| Compound | Symmetry | Case | Theory | Remark | Result | experiment |
|---|---|---|---|---|---|---|
| FeB-type TiSi | #62 | - | r²SCAN | - | density of states within about 0.2 eV of the Fermi energy 0.275 states/eV per atom | - |
| NaLiAg6I8 | #216 | - | GFN1-xTB (tight binding) | - | V/N 35.7 Å^3/atom | - |
| TaNbO5 | #8 | (010) slab, 5.8 Å thick film | AM05 | doubtful: it includes the strain energy of another functional's geometry | surface energy per unit area 0.70 J/m² | - |
| ZnTe | #216 | - | bond-order (force field) | - | V/N 27.4 Å^3/atom | volume 28.22 Å³/atom (diffraction) |
| Ga7AlP8 | #115 | - | PBEsol | - | lattice constant a 3.850 Å; c 21.76 Å | - |
| ZrTi2N3 | #164 | neutral Zr vacancy, 24-atom simulation cell, with respect to the elemental phases | LAK | doubtful: it includes the strain energy of another functional's geometry | E_f 1.29 eV | - |
| Sn2NBr | Pmn21 | sheet, 2 layers | SCAN | - | calculated lowest direct bandgap 0.668 eV | - |
| W2Mo | #164 | - | PBEsol | - | V/N 15.6 Å^3/atom | - |
| TiCr2Si6 | #21 | (001) slab, 19.0 Å thick film | PBE | doubtful | surface energy per unit area 1.92 J/m² | - |
| Hg2SSe | P3m1 | Ga substituting for Hg (site 3 of 6), 1 in 18 | PBEsol | - | energy of substitution -0.70 eV | - |
| BaSrTi2O6 | #8 | - | PBEsol0 | - | calculated band gap Eg 4.10 eV | BaSrTi2O6 (alloy, Pm-3m): band gap 3.46 eV (film, optical absorption edge) |
| Mo | Im-3m | W substituting for Mo, 3.12% W | PBEsol | - | density of states within about 0.4 eV of the Fermi energy 0.633 states/eV per atom | - |
| BaFe2S3 | #63 | - | PBE | doubtful | density of states within about 0.4 eV of the Fermi energy 0.657 states/eV per atom | - |
| Hf4AgZnAl2Ga4 | #2 | - | PBE | - | density of states within about 0.4 eV of the Fermi energy 0.516 states/eV per atom | - |
| Sn4Se3S | #221 | - | PET-MAD-S 1.6 (machine-learned potential) | doubtful: the cell and its end members may not have kept one structure | formation energy referenced to the Fm-3m phases of SnSe and SnS 9.422 meV/atom | - |
| GeS | - | 2D form | r²SCAN | - | electron affinity χ 3.24 eV | - |